First-principles data

PBE+D3 predicts that Al2SiO5 [C2/c] has a calculated minimum direct band gap of 5.656 eV. In experiments on Al2SiO5 (Pnma), the band gap is 9.1 eV (single crystal, XPS valence edge plus core-level electron energy loss onset). DFT (PBEsol) predicts that Al2Ga2NP3 [R3m] has a lattice parameter a of 3.703 Å, a length of lattice vector c of 36.50 Å, a density of 3.452 g cm⁻³, an average nearest-neighbor distance of 2.207 Å, a shortest center-to-vertex distance in the Ga coordination polyhedron of 1.950 Å and a maximum first-shell Ga–neighbour separation r_max of 2.347 Å.